Pb₂ZnSn₃S₆ (C2/m), fixed Pb₂CdSn₃S₆ cell; PBEsol; average nearest-neighbour interatomic distance: 2.634 Å; average Zn-site bond length (6 nearest neighbors): 2.670 Å
KLaNb2O6 (C2/m); r²SCAN; calculated electronic band gap: 0.0 eV
ReFeRhGe (F4̄3m); MACE-MPA-0 (machine-learned potential) (remark: doubtful: the cell is unstable against strain in DFT); elastic constant C11: 143.0 GPa; elastic constant C12: 250.6 GPa; elastic constant C44: 12.15 GPa
ordered In₀.₂Ga₀.₂Al₀.₆Sb (R3m), ordered, space group R3m, 7% unlike pairs; r²SCAN; mass per unit volume: 4.755 g/cm^3; average nearest-neighbour interatomic distance: 2.689 Å; cell parameter a: 4.420 Å; c-axis lattice parameter: 108.3 Å
monoclinic zinc tungsten oxide; HSE06; cell parameter a: 4.704 Å; b: 5.743 Å; c-axis lattice parameter: 4.930 Å; mass per unit volume: 7.812 g/cm^3; average nearest-neighbour interatomic distance: 1.870 Å; β (conventional cell): 90.76 deg [experiment: a = 4.68, b = 5.712, c = 4.933 Å (wolframite, powder x-ray diffraction, on the paper's own axes), density 7.872 g/cm³ (sanmartinite (wolframite type), 298 K, X-ray density, X-ray diffraction)]
ZnHgGe2P3As (P1); PET-OMat-S (machine-learned potential); mean atomic volume: 23 Å^3/atom
ordered Ba₂.₅Sr₁.₅CaZn (I4mm), ordered, space group I4mm, 47% unlike pairs; r²SCAN; formation enthalpy: -0.1 eV atom⁻¹
HfVBr6 (P-31m), spins parallel; r2SCAN+D3(BJ); magnetic moment: 0.4 μB per atom
TiCoAgAl (I4̄m2); EAM (force field); mean atomic volume: 16 Å^3/atom
VPd5Si (P4/mmm), on the lattice of TiPd5Si; LDA (VWN); DOS within ~0.2 eV of E_F: 0.801 states/eV per atom; spin polarization around the Fermi energy: 86.24 %; largest on-site spin moment: 1.371 μB
ordered Hf₂CoAs₀.₇₅P₀.₂₅ (Cm); r2SCAN+rVV10; DOS within ~0.4 eV of E_F: 0.624 states/eV per atom
HfZrMo6N8 (Fmmm); OFR2; DOS within ~0.4 eV of E_F: 0.554 states/eV per atom
Ca₂HfBiO₆ (R3); SevenNet-l3i5 (machine-learned potential); formation enthalpy: -2.6 eV atom⁻¹
NbP2 (C2/m), +3% biaxial strain in the (001) plane; WC; mean atomic volume: 16 Å^3/atom
WS₂ (tungsten(IV) sulfide) (Pa3̄); rev-vdW-DF2; DOS within ~0.4 eV of E_F: 1.030 states/eV per atom; modulus of rigidity (Hill average): 58.98 GPa; E_Hill: 156.9 GPa; energy relative to the 2H phase: 657.3 meV/atom; ν_H: 0.330; polycrystalline longitudinal sound velocity: 5.382 km/s [experiment: WS2 (P63/mmc): Young's modulus 302.4 GPa (monolayer)]
GeC₂N₄ (Pn3̄m); WC; mean atomic volume: 24 Å^3/atom
SrBiO₃ (C2/m); PBEsol; formation enthalpy: -1.9 eV atom⁻¹
HfSn₄S₄Se₆ (P3m1); LDA; formation enthalpy: -0.6 eV atom⁻¹
ordered MnClBr₀.₅I₀.₅ (Cm), all spins aligned parallel; rev-vdW-DF2; cell parameter a: 6.641 Å; b: 3.834 Å; c-axis lattice parameter: 12.44 Å; mass per unit volume: 4.132 g/cm^3; average nearest-neighbour interatomic distance: 2.633 Å
Ge₃Si₂C (P3m1), (101̄0) plane strained biaxially by +2%, remaining dimensions unchanged; r²SCAN; DOS within ~0.4 eV of E_F: 0.113 states/eV per atom; strain energy: 10.50 meV/atom; mean in-plane stress σ_∥ (positive = tensile): 4.516 GPa
SrAuSi₂ (Cmcm); HSE06; mean atomic volume: 21 Å^3/atom
ScGa₂Al₄P₇ (Imm2); PET-OMAD-S (machine-learned potential); mean atomic volume: 21 Å^3/atom
SrSnHf2O6 (P4/mmm); PBEsol; calculated lowest direct band-gap energy E_dir: 2.974 eV
Ta3RhFe2Al3 (P-62m); HSE06; mean atomic volume: 15 Å^3/atom